Simulation summary

tetragonal Gd₃Si₂ (P4/mbm) was studied in PBEsol+SOC, where its magnetization M equals 4.4 μB per atom.
trigonal Fe₅Ge (P3̄m1) (biaxially strained by +1% in the (112̄0) plane, cell otherwise fixed) was studied in GGA-PBEsol, where its magnetization M equals 1.7 μB per atom.
Within DFT-LDA, tetragonal Co₄PdPt₃ (P4mm) (moments aligned ferromagnetically) is found to have a magnetization M of 1.0 μB per atom.
tetragonal NiCa₂O₄ (I4/mmm) ((110)-layered antiferromagnetic order) was studied in HSE06 hybrid DFT, where its magnetization M equals 0.0 μB per atom.
BaLaFeSnO6 (Pc) (spins alternating (001) planes) was studied in HSE06 hybrid DFT, where its magnetization M equals 0.0 μB per atom.
Within GGA-PBEsol, triclinic FeCuBr₂I₂ (P1) (biaxially strained by +2% in the (010) plane, cell otherwise fixed) is found to have a magnetization M of 0.0 μB per atom.
Within HSE06 hybrid DFT, monoclinic Mn₃SO₈ (P2) (remark: not the ground state) is found to have a magnetization M of 0.9 μB per atom.
As measured, unstrained FeNi2 (alloy, Fm-3m) has a saturation moment per atom of 1.444 μB (2 K, SQUID). monoclinic FeNi₂ (P2/m) (shear strain of +3.6% between the [010] and [001] directions) was studied in r2SCAN meta-GGA, where its magnetization M equals 1.4 μB per atom.